First-principles data

Lu12RuTa3O28 (space group C2) by DFT-r2SCAN -> formation enthalpy -3.50 eV per atom
FeIrBr6 (space group P-31c) by r2SCAN+U+rVV10 -> magnetization M 0.00 μB per atom
rhombohedral GeTe, (11-20) face by r2SCAN+D4 -> E_surf 0.47 J/m2
BaZn2As2 (space group P-3m1) by derived from HSE06, and from the study of doping limits (r2SCAN, against HSE06's band edges) -> width of the Fermi-level window between the doping limits 1.84 eV
Na2Ti6O13 (space group C2/m) by DFT-HSE06 -> calculated bandgap 4.65 eV; vs experiment: band gap 3.5 eV (powder)
Zn8In7GaP8S8 (space group R3m) by B3LYP -> mass density 4.16 g/cm3, energy relative to competing phases 57 meV atom⁻¹
pyrochlore Dy2Sn2O7, neutral O vacancy defect (Vac_{O}) by DFT-r2SCAN (remark: 4f moments left out) -> net moment change per monovacancy (ΔM_vac) 0.00 μB
monoclinic GeAs by r2SCAN+rVV10 -> mass density 5.19 g/cm3, energy relative to competing phases -12 meV atom⁻¹, E_coh 3.62 eV per atom; vs experiment: density 5.37 g/cm³ (SiAs type, directly measured density)
Hf3TiO8 (space group P-1), (-111) face by DFT-r2SCAN -> E_surf 1.35 J/m2
SrRh4As3 (space group P4/mmm), (001) face by RPA, on RPBE's structures -> CO adsorption energy E_ads calculated within the random-phase approximation (RPA) -0.20 eV
AgMgGaTe3 (space group I-42d) by DFT-HSE06 -> calculated min. direct gap 1.67 eV, calculated Eg^SOC 1.45 eV
BaAu2S2 (space group I4_1/amd) by r2SCAN+rVV10 -> volume 26.3 Å³/atom; vs experiment: volume 26.10 Å³/atom (293 K, diffraction)
perovskite-type DyRh3B by DFT-PBEsol -> volume 14.2 Å³/atom; vs experiment: volume 14.48 Å³/atom (diffraction)
vulcanite (CuTe) by DFT (LDA) -> modulus of rigidity (G) 19 GPa, E-modulus 48 GPa
ZrNb2N (space group P4/nmm), (110) face by DFT-r2SCAN -> E_surf 2.00 J/m2
CaAcIn (space group P6_3/mmc) by DFT-PBEsol -> mass density 6.33 g/cm3, energy relative to competing phases -41 meV atom⁻¹, total DOS at the Fermi energy 0.16 per eV per atom